First-principles data

Li6F5Br in P2/m by LDA -> calculated energy gap 2.81 eV
MgZnSn2O6 in R3, -1% biaxial strain in the (0001) plane by GGA-PBEsol -> calculated energy gap 2.06 eV
YScAl4N6 in Cm, +0.75% biaxial strain in the (001) plane by r²SCAN -> CBM effective mass 0.43 m₀
SrYMg₄ in P6₃mc by PET-OMat-S (machine-learned potential) -> mean atomic volume 28.2 Å^3/atom
NiSi2 in Fm-3m by AM05 -> mean atomic volume 13.0 Å^3/atom; vs experimental value: volume = 13.17 Å³/atom (diffraction)
CaB₆ in Pm3̄m by AM05 -> bulk modulus B 152 GPa; vs experimental value: bulk modulus = 170 GPa (powder, synchrotron XRD in a diamond anvil cell at room temperature)
rock-salt SnS in Fm-3m by GGA-PBEsol -> density 5.319 g/cm^3, mean nearest-neighbour distance 2.866 Å, lattice parameter along the a axis 5.731 Å, average Sn-site bond length (6 nearest neighbors) 2.866 Å; vs experimental value: a = 5.8 Å (diffraction); SnS (herzenbergite, Pnma): density = 5.22 g/cm³
Ca2AuAs in Fm-3m, +3% biaxial strain in the (110) plane, other dimensions held by PBE+D3(BJ)+SOC -> calculated energy gap 0.00 eV